crystal & space group & case & functional & remark & result & observed \\
\hline
monoclinic Sc2InGa3N6 & Cm, #8 & - & LDA & doubtful: it includes the strain energy of another functional's geometry & formation energy -0.85 eV/atom & - \\
tetragonal ScSi2NbO8 & I-4m2, #119 & - & MACE-MPA-0 (machine-learned potential) & - & volume 10.8 Å³/atom & - \\
FeCo3S8 & R-3 & +2% biaxial strain in the (0001) plane & PW91 & - & magnetic moment 0.25 μB/atom & - \\
PdSi2 & I4/mcm & - & SevenNet-0 (machine-learned potential) & - & volume 14.9 Å³/atom & - \\
rhombohedral Ba3IrMn2O9 & R3m, #160 & (0001) plane strained biaxially by -3% & PBEsol & - & computed band gap 0.00 eV & - \\
cubic Ba2FeWO6 & Fm-3m, #225 & - & PBEsol & - & density of states within about 0.2 eV of the Fermi level 0.224 states/eV per atom; spin polarisation near the Fermi level -100 %; largest spin moment on one atom 3.651 μB & Ba2FeWO6 (I4/m): ordered moment = 3.49 μB (for Fe, 10 K, neutron powder diffraction) \\
Sn4P3 & R-3m & - & LDA & - & computed band gap 0.00 eV & - \\
MnS2 & R-3m & - & r²SCAN & doubtful: it includes the strain energy of another functional's geometry & energy relative to the pyrite structure -225.9 meV/atom & - \\
PbNi3Hf4O12 & Pm & - & PBE+U & - & formation energy -2.79 eV/atom & - \\
tetragonal Cu2CdGeSe4 & - & (001) plane strained biaxially by -3.6% & r²SCAN & - & volume 22.5 Å³/atom & - \\
orthorhombic Ru3Co & Imm2, #44 & +3% uniaxial strain parallel to [010] & PBE+rVV10L & doubtful & volume 13.1 Å³/atom & - \\
trigonal ordered MoS0.5Se1.5 & P-3m1, #164 & (0001) plane strained biaxially by +1.5% & GFN1-xTB (tight binding) & doubtful: it relaxed to a cell whose proportions differ from the given one's by over 8% & hole mass (harmonic mean over directions) 1.113 m_e; energy relative to the unstrained cell 4.365 meV/atom; mean in-plane stress, positive in tension 2.306 GPa & - \\
trigonal ZrWSSe3 & P3m1, #156 & in the unit cell of MoWSSe3 & PBE+D3(BJ) & - & density of states within about 0.2 eV of the Fermi level 0.387 states/eV per atom & - \\
tetragonal Pb2SnTiO6 & P4mm, #99 & -2% uniaxial strain parallel to [100] & PBEsol & - & lattice constant c 4.227 Å; density 8.577 g/cm³; mean distance to the nearest neighbour 2.044 Å; shortest distance from O to its first shell of neighbours 1.760 Å; longest distance from O to its first shell of neighbours 2.205 Å; mean transverse strain 0.771 % & - \\
rhombohedral ordered Mg0.5Zn0.5GeO3 & R3, #146 & - & r²SCAN & - & hole mass (harmonic mean over directions) 2.086 m_e & - \\
GaAl4As5 & Imm2 & - & LDA & - & bulk modulus 75 GPa & - \\
PbHF & F-43m & - & PBEsol & without LO-TO splitting & highest zone-center phonon 637 cm-1 & - \\
SrZnH2F2 & Cmmm & - & PET-MAD-S 1.6+D3(BJ) (machine-learned potential) & - & formation energy -1.70 eV/atom & - \\
TaVO5 & Pm & at 12 GPa & RPBE & - & volume 11.6 Å³/atom & TaVO5 (Pnma) at ambient pressure: volume = 16.19 Å³/atom (diffraction) \\
tetragonal ordered MgHf0.5Zr0.5O3 & P4/mmm, #123 & - & HSE06@PBE & - & computed smallest direct gap 2.622 eV & - \\
PbNiCl4 & C2/m & -4.5% biaxial strain in the (100) plane & rev-vdW-DF2 & - & magnetic moment 0.33 μB/atom & - \\
AuAg2Sn & P-6m2 & - & MACE-MPA-0 (machine-learned potential) & - & formation energy 0.04 eV/atom & - \\
NaLiBi2F12 & R-3m & - & PBE & - & density 3.729 g/cm³; mean distance to the nearest neighbour 2.052 Å; lattice constant a 5.916 Å; lattice constant c 29.78 Å; mean distance from the Bi site to its 6 nearest neighbours 2.033 Å & - \\
rhombohedral NaGaSTe & R3m, #160 & - & PET-MAD-S 1.6+D3(BJ) (machine-learned potential) & - & formation energy -0.87 eV/atom & - \\
cubic Nb3Sb & Pm-3n, #223 & (001) plane strained biaxially by -3.6% & CHGNet 0.3.0 (machine-learned potential) & without LO-TO splitting & highest zone-center phonon 198 cm-1 & unstrained Nb3Sb (Pm-3n): highest zone-centre phonon = 257 cm⁻¹ (single crystal, 283 K, Raman scattering) \\
LaYLu2O6 & P-3m1 & - & MACE-MPA-0 (machine-learned potential) & - & elastic constant C44 60.94 GPa; Poisson's ratio (Hill average) 0.315; longitudinal speed of sound in a polycrystal 5.483 km/s; transverse speed of sound in a polycrystal 2.851 km/s; elastic Debye temperature 381.1 K & - \\
orthorhombic ordered Cu3Sn0.5Si0.5 & Pmm2, #25 & -1.2% uniaxial strain parallel to [010] & PET-OMAD-S (machine-learned potential) & - & energy relative to the unstrained cell 0.500 meV/atom; uniaxial stress, positive in tension -1.050 GPa & - \\
cubic PdSi & P213, #198 & - & PBE & - & density of states within about 0.2 eV of the Fermi level 0.330 states/eV per atom & - \\
rhombohedral CoNiSi4 & R-3m, #166 & - & GFN1-xTB (tight binding) & - & volume 14.2 Å³/atom & - \\
rhombohedral Zr5CO4 & R-3m, #166 & at 6 GPa & PBEsol & - & lattice constant a 3.233 Å; lattice constant c 38.60 Å; density 7.586 g/cm³; mean distance to the nearest neighbour 2.248 Å; mean distance from the O site to its 6 nearest neighbours 2.273 Å & - \\
NbMoS4 & - & two-dimensional crystal, ΔL/L0 = +1.5% along the in-plane direction orthogonal to a shortest lattice vector, other dimensions clamped & PBEsol & - & work function 6.05 eV & - \\
monoclinic HfZrPdP & P21/m, #11 & - & PBE & - & volume 18.1 Å³/atom & - \\